Calculated properties

CaF2-type Ga₂Pt was studied in MACE-MPA-0 (machine-learned potential), where its volume equals 18.1 Å³ per atom. When it is measured, the volume is 17.21 Å³/atom (diffraction). Within PBE, shandite Sn₂Rh₃S₂ is found to have a density of states N(E) averaged over approximately EF ± 0.2 eV of 0.613 states/eV per atom. wurtzite AlN (P63mc) (+3% uniaxial strain along [11-20]) was studied in GW (G₀W₀@PBE), where its theoretical Eg (direct) equals 5.533 eV. Experimentally, unstrained AlN (P63mc) has a band gap of 6.28 eV. Within LDA, Mg₂Sb (Fm-3m, #225) is found to have a volume of 26.1 Å³ per atom. L12 Al₃Sc (at 10 GPa) was studied in LAK, where its volume equals 15.8 Å³ per atom. Within PBE0, β-cristobalite SiO₂ (I-42d, #122) is found to have a theoretical band gap of 8.38 eV. In experiments on SiO2 (amorphous, fused silica), the band gap is 9.0 eV (298 K). Within PBEsol, Li3Sb (Fm-3m) is found to have an isotropic shear modulus μ (Hill approximation) of 27.64 GPa, a VRH Young's modulus of 65.10 GPa, a c11 of 48.38 GPa, a c12 of 26.32 GPa and a c44 of 50.19 GPa. Within r2SCAN, Co₆NbTi (P-6m2, #187) is found to have a density of states N(E) averaged over approximately EF ± 0.2 eV of 0.820 states/eV per atom, an isotropic shear modulus μ (Hill approximation) of 124.3 GPa, a VRH Young's modulus of 319.4 GPa, a c11 of 413.7 GPa, a c12 of 174.7 GPa and a c13 of 142.3 GPa. Within PET-OMAD-S+D3(BJ) (machine-learned potential), 2H-SnS2 (P-3m1) (-0.5% biaxial strain in the (0001) plane) is found to have a volume of 20.9 Å³ per atom. TiWSi (P3m1) was studied in r2SCAN, where its ab-plane ρ × λ equals 26.96 10⁻¹⁶ Ω m² and its product of resistivity and electron mean free path along the c direction equals 45.86 10⁻¹⁶ Ω m². Within PBEsol, NiCu (I41/amd) is found to have a ⟨vF⟩ of 2.052 10⁵ m/s. MgAgAs-type SnNiHf was studied in PBEsol, where its unit-cell parameter a equals 6.035 Å, its density equals 10.76 g/cm³ and its average nearest-neighbor distance ⟨dNN⟩ equals 2.613 Å. When it is measured, a = 6.08 Å (half-Heusler, MgAgAs type) and the density is 10.5 g/cm³ (AgAsMg type, powder, X-ray density).